{"compound": "cubic CoO₂", "space_group": "Ia-3", "expt.": "CoO2 (Cm): volume = 10.12 Å³/atom (diffraction)", "method": "r²SCAN+U", "V/N [Å^3/atom]": 15.5}
{"compound": "monoclinic HfO₅C₂", "space_group": "C2/c", "method": "r²SCAN+rVV10", "theoretical Eg^dir [eV]": 3.80}